First-principles data

tetragonal TlSe (I4/mcm) by Boltzmann equation in r2SCAN+rVV10 => wave-like tunneling fraction of the lattice thermal conductivity at room temperature from the Boltzmann transport equation with r2SCAN 13.80 %, lattice thermal conductivity anisotropy ratio κ_max/κ_min at room temperature (BTE, r2SCAN) 2.52, lattice thermal conductivity along the least conductive direction at room temperature (BTE, r2SCAN) 0.37 W/m·K, average frequency-normalised phonon linewidth at room temperature (Boltzmann transport, r2SCAN) 7.07 %, average lattice thermal conductivity at room temperature from the Boltzmann transport equation with r2SCAN 0.56 W/m·K, r²SCAN+rVV10 κ_l,avg at room temperature and grain size d = 20 nm 0.432 W/m·K; vs experiment: thermal conductivity 0.5 W/(m K) (300 K)
CaGeO3 wollastonite (P-1) by Boltzmann equation in r2SCAN => wave-like tunneling fraction of the lattice thermal conductivity at room temperature from the Boltzmann transport equation with r2SCAN 20.98 %, lattice thermal conductivity anisotropy ratio κ_max/κ_min at room temperature (BTE, r2SCAN) 1.38, lattice thermal conductivity along the least conductive direction at room temperature (BTE, r2SCAN) 2.27 W/m·K, average frequency-normalised phonon linewidth at room temperature (Boltzmann transport, r2SCAN) 3.95 %, r2SCAN direction-averaged lattice thermal conductivity κ_L at room temperature 2.76 W/m·K
Ba2InSbSe5 (Cmc21) by DFT-HSE06 => magnetization M 0.0 μB/atom
Y3BiS6 (P21/m) by DFT-r2SCAN => shear elastic modulus 38 GPa, tensile modulus 97 GPa
Cu5Ag2 (I4/mmm), (001) surface by DFT-r2SCAN => γ_surf 1.0 J m⁻²
Ag2HgSnSe2S2 (C2) by r2SCAN+rVV10 => magnetization M 0.0 μB/atom
Sr2GaTaO6 (I4/m) by DFT-r2SCAN => r2SCAN phonon thermal conductivity in the a direction at room temperature from Boltzmann transport theory 4.16 W/m·K, b-axis lattice thermal conductivity at room temperature from the Boltzmann transport equation with r2SCAN 4.16 W/m·K, lattice thermal conductivity along the c axis at room temperature (BTE, r2SCAN) 5.02 W/m·K, mean free path above which phonons carry half of the heat at room temperature (Boltzmann transport, r²SCAN) 3.2 nm, direction-averaged phonon thermal conductivity of the isotopically pure crystal at room temperature from the Boltzmann transport equation with r2SCAN 4.45 W/m·K, four-phonon contribution to the total scattering rate of heat-carrying phonons at room temperature (BTE, r2SCAN) 15.0 %
HoHBr2 (P63/mmc) by HSE06+D3 (remark: 4f levels left out) => computed smallest valence-to-conduction band separation at the same k-point 4.61 eV
Ag2HgSiSe4 (I-4) by DFT-r2SCAN => density 6.09 g cm⁻³, formation energy with respect to competing phases 6 meV per atom, atomization energy per atom 2.95 eV/atom
BaGa2As2 (P21/c) by r2SCAN with independent particles and HSE06's gap => spread in the absorption edge across light polarizations 0.12 eV, high-frequency dielectric constant ε_∞ in the independent-particle approximation 11.49, theoretical maximum solar cell efficiency for a film 500 nm thick 21.8 %, absorption coefficient at 589 nm 6.64 per μm
Sr3MgTa2O9 (P-3m1) by r2SCAN+rVV10 => heat of formation -3.4 eV/atom
BiScSe3 (P21/m) by DFT-HSE06 => computed smallest valence-to-conduction band separation at the same k-point 1.90 eV
LiTlSe (P4/nmm) by r2SCAN+rVV10 => shear elastic modulus 7 GPa, tensile modulus 20 GPa
Ba3Zn2P4 (C2/m) by DFT-r2SCAN => V/N 26 Å³ per atom
Sr2TmBiO6 (P21/c), (11-1) surface by DFT-r2SCAN => γ_surf 1.2 J m⁻²
zinc-blende BeS (F-43m) by DFT-r2SCAN => B_0 98 GPa; vs experiment: bulk modulus 105 GPa
LiSi2N3 (Cmc21), temperature: 300, mass of: Li, mass: 24.3 by Boltzmann equation in r2SCAN, with Li's mass set to 24.3 => relative coherence contribution to the lattice thermal conductivity at room temperature (BTE, r2SCAN, one element's mass changed) 1.46 %, Γ_4ph/Γ_total of heat-carrying phonons at room temperature (r2SCAN, BTE, mass of one element changed) 6.8 %, phonon mean free path at 50% cumulative lattice thermal conductivity at room temperature (BTE, r2SCAN, one element's mass changed) 188.8 nm, a-axis lattice thermal conductivity κ_lat at room temperature with mass substitution on one element (r2SCAN, phonon BTE) 25.45 W/m·K, b-axis lattice thermal conductivity at room temperature (BTE, r2SCAN) with the atomic mass of one element changed 30.80 W/m·K, κ_ph ∥ c (300 K, phonon BTE, DFT-r2SCAN, modified mass for one element) 31.95 W/m·K
HgZnSn2As4 (I-4) by Boltzmann equation in r2SCAN+rVV10 (remark: without scattering by electrons) => lattice thermal conductivity anisotropy ratio κ_max/κ_min at room temperature (BTE, r2SCAN) 1.10, lattice thermal conductivity along the least conductive direction at room temperature (BTE, r2SCAN) 3.65 W/m·K, average lattice thermal conductivity at room temperature from the Boltzmann transport equation with r2SCAN 3.89 W/m·K
Tm2Ni2In (P4/mbm) by isotropic Eliashberg theory in r2SCAN => isotropic Migdal–Eliashberg critical temperature 0.0 K
AgMg2GaSe4 (Pmn21), temperature: 300 by r2SCAN+rVV10 => r2SCAN-BTE phonon thermal conductivity at room temperature, maximised over all directions 1.99 W/m·K, direction-averaged phonon thermal conductivity of the isotopically pure crystal at room temperature from the Boltzmann transport equation with r2SCAN 1.86 W/m·K, four-phonon contribution to the total scattering rate of heat-carrying phonons at room temperature (BTE, r2SCAN) 22.4 %, mean free path above which phonons carry half of the heat at room temperature (Boltzmann transport, r²SCAN) 59.6 nm, r2SCAN phonon thermal conductivity in the a direction at room temperature from Boltzmann transport theory 1.84 W/m·K, b-axis lattice thermal conductivity at room temperature from the Boltzmann transport equation with r2SCAN 1.65 W/m·K
BiSb3Te6 (R-3m) by HSE06+D3 => V/N 31 Å³ per atom
Ca5PN5 (Pbcm) by HSE06, without spin-orbit coupling => computed absorber energy bandgap (E_g) in the photodiode 2.94 eV
HfTi4N (C2/c), (310) face by DFT-PBEsol => γ_surf 2.4 J m⁻²
Sr2Ag5Cd5 (Pmmm), (120) surface by DFT-r2SCAN => γ_surf 0.8 J m⁻²
La4O4TeS2 (Amm2), (013) surface by DFT-r2SCAN => γ_surf 0.7 J m⁻²
La2Sn2O7 (P21/c) by DFT-r2SCAN => V/N 15 Å³ per atom
Cu2ZnSiTeS3 (Pmn21), (010) face by DFT-r2SCAN => γ_surf 0.2 J m⁻²
Ba5SbTe2I2 (C2/m) by r2SCAN+rVV10 => ħω_p,a 2.22 eV, unscreened plasma frequency along b 2.44 eV, Drude plasma frequency for E ∥ c 2.23 eV, largest principal plasma frequency 2.44 eV
La2Be2GeO7 (P-421m) by DFT-r2SCAN => V/N 12 Å³ per atom; vs experiment: volume 12.26 Å³/atom (diffraction)
Ba3(BO3)P (P63/mmc) by r2SCAN+rVV10 => V/N 22 Å³ per atom; vs experiment: volume 22.13 Å³/atom (diffraction)
ZrFe3Si2 (P6/mmm), (21-30) face by DFT-r2SCAN => workfunction 3.9 eV
MgTi3N4 (Cmmm) by DFT-r2SCAN => heat of formation -1.8 eV/atom